Computed values

C₁₀Br₈ (space group P2₁/c)
functional: HSE06+D3(BJ)
CBM effective mass: 1.63 mₑ

NbTaCaBaO₆ (space group F-43m), +3% uniaxial strain along [001], other dimensions held
functional: r2SCAN meta-GGA
calculated band gap: 0.00 eV

CsCl-type CoSi (space group Pm-3m), -1.6% uniaxial strain along [001]
functional: PBEsol+DMFT
largest persistent d-electron local moment in the paramagnet: 0.256 μB
maximum equal-time d-shell moment: 1.313 μB
quasiparticle mass enhancement factor m*/m_b: 1.457

Zr2TiVS8 (space group P-3m1), at 2 GPa
functional: SCAN
maximum spin magnetic moment on a single atom: 1.248 μB

NiCo₃Nb₂Si₆ (space group R3m)
functional: MACE-MPA-0 (machine-learned potential)
arithmetic mean of the Voigt and Reuss shear moduli: 61.83 GPa
isotropic Young's modulus in the Voigt–Reuss–Hill (VRH) scheme: 166.1 GPa
C11: 245.9 GPa
C12: 122.2 GPa
C13: 136.3 GPa
C33: 321.7 GPa

SnPb5SeTe5 (space group Pm)
functional: r2SCAN meta-GGA
formation energy: -0.49 eV per atom

Sn₂Nb (space group Fddd)
functional: r2SCAN meta-GGA
formation energy: -0.11 eV per atom

BiCdBaCl (space group P4/nmm)
functional: DFT (PBEsol)
remark: without LO-TO splitting
maximum zone-center phonon frequency (no LO-TO splitting): 198 cm-1

SnCu₆ (space group R-3m)
functional: DFT (PBEsol)
formation energy: 0.03 eV per atom

TiCu₂Se₂Te (space group Imm2), -3% biaxial strain in the (001) plane
functional: HSE06 hybrid DFT
calculated E_g^dir: 1.304 eV
strain energy: 8.835 meV per atom
avg. in-plane stress (+ = tension): -1.710 GPa

Hg₂Pb₂S₃Te (space group R3m)
functional: DFT (PBEsol)
formation energy: -0.18 eV per atom

AgFeRh4Al2 (space group P4/mmm)
functional: r2SCAN+rVV10
net magnetization: 0.60 μB/atom

LaCoPtSi2 (space group P4/nmm)
functional: DFT (PBEsol)
C13: 120.2 GPa
C33: 202.4 GPa
C44: 74.64 GPa
maximum spin magnetic moment on a single atom: 0.467 μB
Poisson's ratio ν_H in the Hill approximation: 0.316
polycrystalline longitudinal sound velocity: 5.103 km/s

W4NbMo5 (space group P4/mmm)
functional: r2SCAN-L
remark: doubtful: it includes the strain energy of another functional's geometry
formation energy: -0.04 eV per atom

K2NiF4-type VSr₂O₄, -0.75% biaxial strain in the (001) plane
functional: DFT (PBEsol)
average volume per atom: 12.8 Å³/atom
experimental value: unstrained VSr2O4 (I4/mmm): volume 13.22 Å³/atom (diffraction)

Na2LiMnH6 (space group P-3m1)
functional: DFT-LDA
formation energy: -0.24 eV per atom